Computed values

tetragonal Ge$_3$Si [P$\bar{4}$m2], at 8 gigapascals
functional: DFT (PBEsol)
lowest optical phonon frequency at Γ (imaginary shown as negative): 59.26 1/cm

tetragonal Bi$_2$CuO$_2$Y$_2$Zn [P$\bar{4}$m2]
functional: r2SCAN meta-GGA
remark: without LO-TO splitting
top zone-centre optical mode: 492 1/cm

Rb2BaCd2O4 [C2/m]
functional: MACE-MPA-0+D3(BJ) (machine-learned potential)
volume: 21.6 Å^3/atom

trigonal FLi$_2$O$_2$Sc [P$\bar{3}$m1]
functional: DFT (PBEsol)
average electron effective mass: 1.27 m0

monoclinic AsS$_2$Sc$_3$Se$_4$ [Cm]
functional: BEEF-vdW
remark: doubtful
orientationally averaged effective hole mass (harmonic average): 0.887 m0

tetragonal GeS$_2$ [I$\bar{4}$2d], biaxial ε$_∥$ = -1.2%, (110) plane
functional: HSE06 hybrid DFT
volume: 24.4 Å^3/atom
lab value: unstrained GeS2 (I-42d): volume 22.88 Å³/atom (diffraction)

MgYCu3Ag [R3m]
functional: WC
remark: doubtful: it includes the strain energy of another functional's geometry
E$_f$: -0.22 eV atom⁻¹

cubic BaPdSr$_3$ [Pm$\bar{3}$m]
functional: mBEEF
E$_f$: -0.30 eV atom⁻¹

CuAlS2 [P-4m2]
functional: DFT-LDA
theoretical energy gap: 1.39 eV
lab value: CuAlS2 (I-42d): band gap 3.6 eV (direct)

monoclinic GaInS$_6$Sc$_2$ [Pm]
functional: optB88-vdW
volume: 23.8 Å^3/atom

orthorhombic Mo$_3$NbTaTi [Cmm2]
functional: HSE03
DOS within ~0.2 eV of E$_F$: 0.802 states/eV per atom

trigonal BaCa$_2$P$_2$ [P$\bar{3}$m1], [11$\bar{2}$0] axis strained uniaxially by +1.5%
functional: HSE06 hybrid DFT
theoretical energy gap: 2.15 eV

trigonal Br$_6$Mo [P$\bar{3}$1m], at 3 gigapascals
functional: DFT-LDA
volume: 24.0 Å^3/atom

Sn3Si2Ge2C3 [Cm]
functional: r2SCAN meta-GGA
remark: doubtful
mixing energy relative to Sn$_3$Si$_4$C$_3$ and Sn$_3$Ge$_4$C$_3$ in the Cm structure: 17.43 meV atom⁻¹

3R-WS2 [R3m], +3.6% shear strain between [11-20] and [1-100]
functional: rVV10
lowest optical phonon frequency at Γ (imaginary shown as negative): 276.9 1/cm

tetragonal Al$_4$Cu$_4$Mo$_3$V [I4mm]
functional: r2SCAN+SOC
E$_f$: -0.19 eV atom⁻¹

Sc2AuGa3 [P3m1]
functional: HSE06 hybrid DFT
DOS within ~0.2 eV of E$_F$: 0.178 states/eV per atom

tetragonal Ir$_2$TiY [P4/mmm]
functional: DFT (PBEsol)
lowest optical phonon frequency at Γ (imaginary shown as negative): 87.56 1/cm
phonon-limited basal-plane resistivity at room temperature: 34.20 μΩ cm
c-axis ρ$_e$-ph at room temperature: 29.36 μΩ cm
electron-phonon coupling parameter: 0.737
mean free path of electrons at room temperature: 5.023 nm

hcp Cu
functional: r2SCAN meta-GGA
volume: 11.5 Å^3/atom
lab value: Cu (Fm-3m): volume 11.81 Å³/atom (diffraction)

AgSbF6 [R-3]
functional: HISS
remark: without LO-TO splitting
top zone-centre optical mode: 670 1/cm

Pb2SeTe [Pmc21]
functional: r2SCAN meta-GGA
remark: doubtful: it relaxed to a cell whose proportions differ from the given one's by over 8%
E$_f$: -0.47 eV atom⁻¹

tetragonal As$_4$BeCdGe$_2$ [I$\bar{4}$]
functional: DFT (PBEsol)
lowest optical phonon frequency at Γ (imaginary shown as negative): 63.73 1/cm

CdI2-type Se$_2$Sn, under +4.5% shear between [11$\bar{2}$0] and [1$\bar{1}$00]
functional: r2SCAN+D3(BJ)
strain energy per atom: 6.794 meV atom⁻¹
tangential stress: 1.840 GPa

orthorhombic GaLuTe$_3$ [Cmc2$_1$]
functional: r2SCAN+D3(BJ)
crystal density: 6.333 g cm⁻³
average nearest-neighbour interatomic distance: 2.690 Å
length of lattice vector a: 4.217 Å
lattice parameter b: 22.30 Å
c-axis length: 6.999 Å
⟨d⟩ from the Lu site to its 6 NNs: 3.006 Å